Computed values

Task: estimate the WC result for an Ag$_{\mathrm{Pt}}$ center in delafossite CoPtO$_2$ (with 25% silver).
Answer: D(E) averaged from about 0.4 eV below to about 0.4 eV above E$_F$ 0.328 states/eV per atom

Task: estimate the PET-OMAD-S (machine-learned potential) result for rhombohedral AlCdSbSe (R3m).
Answer: formation enthalpy -0.38 eV per atom

Q: What does r2SCAN give for tetragonal Nb$_2$Ti$_3$CN$_4$ (I4mm)?
A: The lattice parameter a is 3.064 Å and the c lattice constant is 21.62 Å.

Task: estimate the AM05 result for a substitutional Zn impurity at the B site (next to 1 F and 3 O) in BiB<sub>2</sub>O<sub>4</sub>F (P3<sub>2</sub>) (1 of 6 replaced).
Answer: net spin magnetization integrated over the cell 1 μ_B and maximum local spin moment 0.472 μ_B

Task: estimate the r2SCAN result for a (110) film of Cs2LiFeCl6 (about 14 Å thick, with F for the outermost Cl).
Answer: IP 6.64 eV

Task: estimate the HSE06 result for a Zr$_{\mathrm{Hf}}$ (q = 0) center (5-fold site) in a sheet of ordered Hf$_{0.8}$Zr$_{0.2}$S$_{1.6}$Te$_{0.4}$ (30 atoms per supercell).
Answer: IP 5.54 eV

Experiment gives WTe2 (Pmn21) a work function of 4.9 eV ((001) face, laser ARPES).
Task: estimate the r2SCAN+D3(BJ) result for a sheet of 1T'-WTe2 (P21/m) (1 layer).
Answer: WF 4.61 eV

Task: estimate the r2SCAN result for the (010) surface of Sr2FeNbO6 (P21/c) (11.1 Å film) (remark: not the ground state).
Answer: surface energy 1.21 J/m^2

Task: estimate the PBEsol result for an Al$_{\mathrm{Co}}$ (q = 0) center in tetragonal Al$_3$Co$_2$Ir (P4/mmm) (24 atoms per supercell).
Answer: mean radial shift ⟨Δr⟩ of the defect's first neighbours (negative if inward) 0.042 Å and largest host-atom relaxation distance 0.101 Å

Task: estimate the LDA result for a V$_{\mathrm{Pt}}$ (q = 0) center in trigonal Al$_2$Cu$_2$Pt (P3m1) (30 atoms per supercell).
Answer: D(E) averaged from about 0.4 eV below to about 0.4 eV above E$_F$ 0.364 states/eV per atom

Q: What does DD-RSH-CAM give for a Sn$_{\mathrm{P}}$ center in tetragonal ordered In$_{0.5}$Al$_{0.5}$P$_{0.25}$As$_{0.75}$ (P$\bar{4}$m2) (1 out of 4)?
A: The theoretical electronic gap between occupied and empty levels is 0.000 eV.

Q: What does BEEF-vdW give for La3IrPd2Sn3 (P-62m) (remark: doubtful: it includes the strain energy of another functional's geometry)?
A: The formation enthalpy is -0.89 eV per atom.

Task: estimate the PET-OMAD-S (machine-learned potential) result for tetragonal RuHfSc$_4$ (P4/mmm).
Answer: single-crystal elastic constant C44 35.89 GPa, isotropic Poisson ratio (VRH) 0.313, polycrystalline longitudinal sound velocity 4.137 km/s, polycrystalline transverse sound velocity 2.159 km/s and θ$_D$ from the mean sound velocity 260.4 K

Q: What does HSE06 give for the (100) face of orthorhombic lanthanum disulfide (LaS$_2$) (Pnma) (8.0 Å thick film) (remark: doubtful: the cells may differ in a second way, such as a distortion that only some of them made, so their differences needn't come from the stated change)?
A: The theoretical band gap E$_g$ is 2.66 eV.

Task: estimate the MS1 result for a Ga$_{\mathrm{In}}$ (q = 0) center in hexagonal ordered Nb$_2$In$_{0.5}$Ga$_{0.5}$B (P$\bar{6}$m2) (32 atoms per supercell).
Answer: D(E) averaged from about 0.4 eV below to about 0.4 eV above E$_F$ 0.313 states/eV per atom

Q: What does HSE06 give for an In$_{\mathrm{Bi}}$ center in hexagonal BiNiLa (P6$_3$/mmc) (1 out of 12)?
A: The substitutional energy is 1.42 eV.

Q: What does PBEsol give for a Si$_{\mathrm{P}}$ center in trigonal CrLaP$_2$O$_8$ (P$\bar{3}$) (1 out of 6)?
A: The net spin magnetization integrated over the cell is 8 μ_B and the maximum local spin moment is 2.192 μ_B.

Task: estimate the r2SCAN+rVV10 result for fluorite-type Ga$_2$Au(111) surface (10.5 Å thick film) (remark: doubtful: it includes the strain energy of another functional's geometry).
Answer: surface energy 0.95 J/m^2

Task: estimate the r2SCAN+D3(BJ)-ATM+SOC result for a sheet of IrPS3Se (C2/m) (2 layers).
Answer: theoretical band gap E$_g$ 1.69 eV

Task: estimate the PBEsol result for a (10$\bar{1}$0)-oriented slab of ZnPtSr (ca. 12 Å thick, in the ordered crystal's own setting, outermost Sr sites occupied by Ca).
Answer: WF 2.81 eV

Task: estimate the HISS result for a V$_{\mathrm{Hf}}$ (q = 0) center (site 3 of 3) in monoclinic ordered Hf$_{0.375}$Zr$_{0.5}$Ti$_{0.125}$N (Cm) (48 atoms per supercell).
Answer: D(E) averaged from about 0.4 eV below to about 0.4 eV above E$_F$ 0.238 states/eV per atom

Task: estimate the LDA result for tetragonal AuZr$_2$Ge$_2$(100) surface (P4/mbm) (10.2 Å thick film).
Answer: WF 3.78 eV

Task: estimate the r2SCAN result for a V$_{\mathrm{Ba}}$ (q = 0) center (next to 3 N) in triclinic Ba$_6$PN$_2$ (P$\bar{1}$) (36-atom supercell, referenced to the pure elements).
Answer: E$_f$ 0.84 eV

Q: What does PBEsol give for Sc4GeSe3 (I4/mmm)?
A: The D(E) averaged from about 0.4 eV below to about 0.4 eV above E$_F$ is 0.415 states/eV per atom.